Simulation summary

TaV2 (Cmcm, No. 63) by r2SCAN => density 10.50 g/cm^3, mean nearest-neighbor separation 2.568 angstrom, cell length a 3.098 angstrom, b 12.98 angstrom, lattice parameter c 4.452 angstrom, average distance from the V site to its 8 nearest neighbors 2.668 angstrom
CaWO4 (I41/a) by r2SCAN (remark: without LO-TO splitting) => ω_max(Γ) 925 cm^-1 [expt.: highest zone-centre phonon = 912 cm⁻¹ (scheelite, quoted from earlier observation)]
SO3 (P2_1/c, No. 14), +3% biaxial strain in the (010) plane by rVV10 => V/N 14 Å3/atom [expt.: unstrained SO3 (P21/c): volume = 13.78 Å³/atom (diffraction)]
ordered Cd0.5Zn0.5S0.75Te0.25 (R3m, No. 160), -3% biaxial strain in the (0001) plane by HISS+SOC => calculated band gap 0.3 eV
ordered Sn0.125Ge0.25Si0.625 (Pmm2, No. 25) by r2SCAN => cell length a 3.979 angstrom, b 3.982 angstrom, lattice parameter c 11.30 angstrom, density 3.751 g/cm^3, mean nearest-neighbor separation 2.420 angstrom, shortest Ge–X distance (X in the first shell) 2.412 angstrom
Ni4ZnSb (C2/m, No. 12) by optB86b-vdW (remark: doubtful: it includes the strain energy of another functional's geometry) => formation energy -0.1 eV per atom
CoPt4 (I4/mmm, No. 139) by HSE06 => net magnetic moment μ 0.8 μB per atom
InP, -1% biaxial strain in the (110) plane by GFN1-xTB (tight binding) => lowest optical phonon frequency at Γ (imaginary shown as negative) 337.4 cm^-1
GeSO (Cm) by rVV10 => formation energy -0.8 eV per atom
ordered IrGa0.75Al0.25 (P4/mmm, No. 123) by HSE06 => mean density of states in a window of roughly ±0.2 eV centred on EF 0.193 states/eV per atom
BaHgIn3 (I-4m2, No. 119) by MACE-MPA-0 (machine-learned potential) => V/N 31 Å3/atom
MoMn2Al (Fm-3m, No. 225) by rVV10 => V/N 13 Å3/atom